ordered TlHf0.5Zr0.5S2Cl in Pm, monoclinic | r2SCAN (remark: doubtful) | conduction-band effective mass 0.94 m_0
In6WO12 in R-3, -3% biaxial strain in the (0001) plane | PBEsol | cell volume per atom 11.9 Å3/atom [experiment: unstrained In6WO12 (R-3): volume = 12.19 Å³/atom (diffraction)]
Zr2Ru3Si in R-3m, rhombohedral | r2SCAN | ρ_calc 8.911 g/cc | avg. NN distance rNN 2.576 Å | a 5.386 Å | lattice parameter c 11.43 Å | ⟨dNN⟩ (Ru site, 12-fold coordination) 2.799 Å
BaCa2MgSi2O8 in P-3, trigonal | HSE06 | minimum optical phonon frequency ω_min at the Γ point (imaginary modes negative) 79.94 cm⁻¹
MgHfO3 in C2/m | HSE06 | calculated min. direct gap 4.855 eV
AlBr2 in C2/m | HSE06+D3 | minimum optical phonon frequency ω_min at the Γ point (imaginary modes negative) 28.53 cm⁻¹
HfV2S2Se3Te in Cm, monoclinic | r²SCAN+D3(BJ) | cell volume per atom 21.7 Å3/atom
tetragonal perovskite lead titanium oxide, +4.5% shear deformation between [110] and [001] | PBEsol (remark: doubtful: it relaxed to a cell whose proportions differ from the given one's by over 8%) | minimum optical phonon frequency ω_min at the Γ point (imaginary modes negative) 95.15 cm⁻¹